{"compound": "CaGe2MgP4", "space_group": "I-4", "method": "PET-MAD-S 1.6+D3(BJ) (machine-learned potential)", "remark": "without LO-TO splitting", "ω_max(Γ) [cm-1]": 407}
{"compound": "C2Mo2N4Nb3V", "space_group": "Cm", "method": "r²SCAN", "average of the 6 shortest interatomic distances from the V site [Å]": 2.135}
{"compound": "AuBa4Co", "space_group": "C2/m", "method": "r²SCAN", "Voigt–Reuss–Hill shear modulus [GPa]": 4.78, "E_VRH [GPa]": 12.69, "νH": 0.327, "vL (polycrystal) [km/s]": 1.948, "polycrystalline shear wave velocity [km/s]": 0.987, "Debye temperature from elastic constants [K]": 92.33}
{"compound": "Tl2SnCl6", "space_group": "Fm-3m", "system": "+1.5% biaxial strain in the (001) plane, other dimensions held", "method": "PBEsol", "remark": "without LO-TO splitting", "ω_max(Γ) [cm-1]": 303}
{"compound": "Ag2InSbSe4", "space_group": "Cmme", "method": "LDA", "mean density of states in a window of roughly ±0.4 eV centred on EF [states/eV per atom]": 0.261}
{"compound": "NbRh", "space_group": "P2/m", "method": "LDA", "remark": "doubtful: it includes the strain energy of another functional's geometry", "heat of formation [eV atom⁻¹]": -0.41}
{"compound": "Br2Cl4Rb2Te", "space_group": "I4/mmm", "system": "on the lattice of Cs2TeCl4Br2", "method": "HSE06", "calculated band-gap energy [eV]": 3.09}
{"compound": "BiSe3Si", "space_group": "R-3", "method": "LDA", "me* [mₑ]": 0.12}
{"compound": "AsAuCuK4P", "space_group": "Cm", "system": "at 2 GPa", "method": "r²SCAN", "remark": "doubtful", "harmonic mean of the directional hole effective masses [mₑ]": 2.138}
{"compound": "GaIrLiNb", "space_group": "F-43m", "method": "HSE06", "me* [mₑ]": 0.32}
{"compound": "Ge2N2O", "space_group": "Cmc21", "system": "+2% uniaxial strain along [010], other dimensions held", "method": "PBEsol", "mean distance to the closest neighbouring atom [Å]": 1.792, "shortest Ge–X distance (X in the first shell) [Å]": 1.768, "largest Ge–ligand distance in the first coordination shell [Å]": 1.844}
{"compound": "GdTe2", "space_group": "P4/nmm", "system": "+2% uniaxial strain along [001]", "method": "WC", "calculated band-gap energy [eV]": 0.00}
{"compound": "LaO12Sb2Sn2Y", "space_group": "P31m", "method": "PBEsol", "calculated lowest direct bandgap [eV]": 2.154}
{"compound": "Co3Fe2Ni2Pd", "space_group": "Cmmm", "method": "r²SCAN", "mean density of states in a window of roughly ±0.2 eV centred on EF [states/eV per atom]": 0.559, "spin polarization P close to the Fermi level [%]": -49.99, "largest atomic spin magnetic moment [μB]": 3.116, "M_orb for the most magnetic atomic species [μB]": 0.055}
{"compound": "Ba2ScTaO6", "space_group": "P4/mmm", "experiment": "Ba2ScTaO6 (Fm-3m): band gap 4.66 eV (powder, diffuse reflectance)", "method": "HSE03", "calculated band-gap energy [eV]": 2.10}
{"compound": "IrO4Rb4", "space_group": "C2/m", "method": "MACE-MPA-0+D3(BJ) (machine-learned potential)", "frequency of the lowest Γ-point optical mode (negative values denote imaginary frequencies) [cm-1]": 72.87}
{"compound": "GaO8V3", "space_group": "Cm", "system": "spins alternating (010) planes", "method": "GAM", "mean density of states in a window of roughly ±0.4 eV centred on EF [states/eV per atom]": 0.281, "largest atomic spin magnetic moment [μB]": 1.011}
{"compound": "Hg2Te3Zn", "space_group": "I4/mmm", "method": "HSEsol", "calculated band-gap energy [eV]": 0.00}
{"compound": "Be3HgS3Te", "space_group": "R3m", "method": "LAK", "remark": "doubtful: it includes the strain energy of another functional's geometry", "heat of formation [eV atom⁻¹]": -0.75}
{"compound": "F6K2Ru", "space_group": "P-3m1", "method": "optB88-vdW+SOC", "net magnetic moment μ [μB/atom]": 0.22}
{"compound": "Hf4MoN4", "space_group": "I4/m", "method": "r²SCAN", "mean density of states in a window of roughly ±0.2 eV centred on EF [states/eV per atom]": 0.179, "Voigt–Reuss–Hill shear modulus [GPa]": 156.0, "E_VRH [GPa]": 389.2, "elastic stiffness coefficient c11 [GPa]": 471.9, "elastic stiffness coefficient c12 [GPa]": 198.9, "elastic stiffness coefficient c13 [GPa]": 101.9}
{"compound": "ordered KFeAl0.5Ga0.5H6", "space_group": "C2", "system": "-1.5% biaxial strain in the (001) plane", "method": "PBEsol", "V/N [Å3/atom]": 10.1}
{"compound": "FeNiPt2", "space_group": "P4/mmm", "method": "PBEsol", "mean density of states in a window of roughly ±0.2 eV centred on EF [states/eV per atom]": 1.227, "⟨vF⟩ [10⁵ m/s]": 3.225, "spin polarization P close to the Fermi level [%]": -24.65, "largest atomic spin magnetic moment [μB]": 2.849, "E_MAE (easy axis > 0) [meV per atom]": 1.658, "Ku [MJ/m³]": 20.27}
{"compound": "Ag4In3Sn3", "space_group": "P3m1", "method": "BEEF-vdW", "remark": "doubtful: it includes the strain energy of another functional's geometry", "heat of formation [eV atom⁻¹]": 0.08}